1T-TiTe2 [P-3m1]
functional: r2SCAN+rVV10
thermal expansion at 300 K (a): 14.1 ppm/K
thermal expansion at 300 K (b): 14.1 ppm/K
thermal expansion at 300 K (c): 22.0 ppm/K

CoInTeO6 [P312]
functional: r2SCAN+U
vibrational free energy (50 K): 78 meV/atom
vibrational free energy (100 K): 77 meV/atom
vibrational free energy (200 K): 71 meV/atom
vibrational free energy (298 K): 58 meV/atom
vibrational free energy (600 K): -15 meV/atom
vibrational free energy (1000 K): -166 meV/atom

Pd5ZnP [P4/mmm]
functional: r2SCAN
remark: without LO-TO splitting
highest zone-center phonon frequency: 320 cm⁻¹

K3HoSi2O7 [P63/mcm]
functional: r2SCAN
mean phonon frequency (K): 130 cm-1
mean phonon frequency (Ho): 147 cm-1
mean phonon frequency (Si): 596 cm-1
mean phonon frequency (O): 455 cm-1

tetragonal BaNi2As2
functional: r2SCAN
highest phonon frequency: 245 cm-1
mean phonon frequency: 142 cm-1
Debye temperature of the mean phonon frequency: 272 K
widest phonon gap: 0 cm-1
zero point energy: 26.3 meV/atom
isochoric specific heat at 298 K: 0.294 J/(g K)
expt.: BaNi2As2 (C2/m): Debye temperature 211 K

RuSeS [P213], at T = 600 K
functional: r2SCAN
lattice thermal conductivity: 10 W/(m K)
isotopically pure lattice thermal conductivity: 10 W/(m K)
lattice thermal conductivity in 100 nm grains: 6.8 W/(m K)
lattice thermal diffusivity: 4.1 mm²/s
isochoric heat capacity: 2.46 MJ/(m³ K)
heat capacity weighted anharmonic linewidth percent of frequency: 0.74

Ce3MnGaS7 [P63], at T = 600 K
functional: r2SCAN
lattice thermal conductivity within one 100 nm grain (a): 0.74 W/(m K)
lattice thermal conductivity within one 100 nm grain (b): 0.74 W/(m K)
lattice thermal conductivity within one 100 nm grain (c): 1.0 W/(m K)

AlSnSe [R-3m], electron carriers
functional: r2SCAN with spin–orbit coupling
remark: The undoped crystal's own electrons and holes change the coefficient by 10 μV/K or more up to 10²¹ per cm³ at 300 K, up to 10²¹ at 600 K and up to 10²¹ at 900 K, and the second set's often at heavier doping and lower temperature too. Those values, of which some even have their sign reversed, hang on the overlap, and on giving electrons and holes the same relaxation time. r2SCAN can close a real gap. HSE06 gives these bands no gap
highest power factor over relaxation time (300 K): 14 ×10¹⁰ W/(m K² s)
highest power factor over relaxation time (600 K): 26 ×10¹⁰ W/(m K² s)
highest power factor over relaxation time (900 K): 38 ×10¹⁰ W/(m K² s)